Calculated properties

[PET-MAD-S 1.6 (machine-learned potential)] AsGa7Sb6 in R3m: bulk elastic modulus = 51 GPa
[DFT-PBEsol] Ir3PtSc4 in I4/mmm: bulk elastic modulus = 174 GPa
[DFT-PBEsol] AlRh2W in P4/mmm: bulk elastic modulus = 262 GPa
[DFT-PBEsol] BeHgS3Te2Zn3 in Cm: bulk elastic modulus = 63 GPa
[PET-MAD-S 1.6 (machine-learned potential)] CaSn2Te3 in P-3m1: bulk elastic modulus = 39 GPa
[DFT-HSE06] C2Lu4SbSn in P-6m2: bulk elastic modulus = 94 GPa
[DFT-PBEsol] AlN4Sc2Y in Pmmm: bulk elastic modulus = 204 GPa
[PET-MAD-S 1.6 (machine-learned potential)] HfSnGe2O8 in Cmmm: bulk elastic modulus = 228 GPa
[SevenNet-0 (machine-learned potential)] BiLa2O2PPd2 in P4mm (remark: doubtful: it relaxed to a cell whose proportions differ from the given one's by over 8%): bulk elastic modulus = 57 GPa
[DFT-HSE06] HfIr2Si2 in I4/mmm: bulk elastic modulus = 239 GPa
[PET-MAD-S 1.6 (machine-learned potential)] MoN4TaW2 in Pmm2: bulk elastic modulus = 298 GPa
[MACE-MPA-0+D3(BJ) (machine-learned potential)] Mg2In2S3Te2 in P-3m1: bulk elastic modulus = 34 GPa
[DFT-r2SCAN] Ga3La2Mg in P4/mmm: bulk elastic modulus = 56 GPa
[r2SCAN+D3(BJ)] F4N2V in P-1: bulk elastic modulus = 15 GPa
[PET-OMAD-S (machine-learned potential)] Au in R-3m: bulk elastic modulus = 162 GPa; vs lab value: Au (Fm-3m): bulk modulus = 165 GPa (typical value)
[DFT-PBEsol] Au2Cu2In in C2/m: bulk elastic modulus = 141 GPa
[GFN1-xTB (tight binding)] ordered In0.6Ga0.4N in I-4m2: bulk elastic modulus = 85 GPa
[PET-MAD-S 1.6 (machine-learned potential)] BeCd4Se5 in R3m: bulk elastic modulus = 51 GPa
[DFT-PBEsol] ordered SrHf0.5Zr0.5P2 in P2/m: bulk elastic modulus = 83 GPa
[PET-OMAD-S (machine-learned potential)] Al2GaSb3 in P3m1: bulk elastic modulus = 48 GPa
[DFT-PBEsol] Rb3S2Se2Ta in Fmm2: bulk elastic modulus = 16 GPa
[DFT-PBEsol] RbTe2Y in R3m: bulk elastic modulus = 30 GPa
[DFT-PBEsol] CuPd5V2 in I4/mmm: bulk elastic modulus = 202 GPa
[SevenNet-l3i5 (machine-learned potential)] O8Sb2SnSr in C2/m: bulk elastic modulus = 36 GPa
[PET-MAD-S 1.6+D3(BJ) (machine-learned potential)] F6SnSr in R-3m: bulk elastic modulus = 66 GPa
[DFT-r2SCAN] VMnIrPt in Pmmm (remark: doubtful): bulk elastic modulus = 201 GPa
[DFT-HSE06] B2Mo in Pmmn: bulk elastic modulus = 311 GPa; vs lab value: B2Mo (R-3m): bulk modulus = 314 GPa (powder, synchrotron XRD in diamond anvil cell to 24.1 GPa)
[DFT-PBEsol] Ti5CuAl4 in P4/mmm: bulk elastic modulus = 124 GPa
[DFT-HSE06] Cr2In in I4/mmm: bulk elastic modulus = 178 GPa
[MACE-MPA-0 (machine-learned potential)] Bi3LaO12Sc4 in P1: bulk elastic modulus = 101 GPa
[PET-OMat-S (machine-learned potential)] Se2TeZn3 in Pmm2: bulk elastic modulus = 50 GPa
[DFT-PBEsol] Ca2HfN4Ta in P2/m: bulk elastic modulus = 197 GPa